HSE06 run on Na₂CuP in Cmcm, orthorhombic finished: computed smallest direct band-gap energy E_g,dir = 1.47 eV
r²SCAN run on rock-salt NbC finished: V/N = 11 Å^3/atom [experiment: volume = 11.16 Å³/atom (diffraction)]
r2SCAN+rVV10 run on CrB-type NbB finished: computed energy band gap = 0.0 eV [experiment: band gap = 0 eV (a metal, no gap)]
derived from a calculation of effective masses (r2SCAN on HSE06+D3's structure, without spin-orbit coupling) run on AlGeSe in R3̄m, rhombohedral finished: r²SCAN mean in-plane hole mass = 0.27 mₑ
r²SCAN run on rock-salt SnSb in Fm3̄m, cubic finished: E_f = 0.0 eV atom⁻¹
r²SCAN run on YMg₂SbO₆ in R3, rhombohedral finished: V/N = 12 Å^3/atom
r²SCAN run on TlInBr₂ in Pmmn, orthorhombic finished: maximum eigenvalue of the hole effective-mass tensor = 0.79 mₑ, VB1–VB2 splitting at the VBM = 0.31 eV, smallest vertical gap to the next band up among states near the conduction band edge = 0.60 eV, minimum splitting between the top two valence bands near the VBM = 0.10 eV, splitting between the spin-up and spin-down conduction band minima = 0.00 eV, absolute VBM offset between spin channels = 0.00 eV
r2SCAN+rVV10 run on K₂H in P3̄m1, trigonal finished: net magnetization = 0.0 Bohr magnetons per atom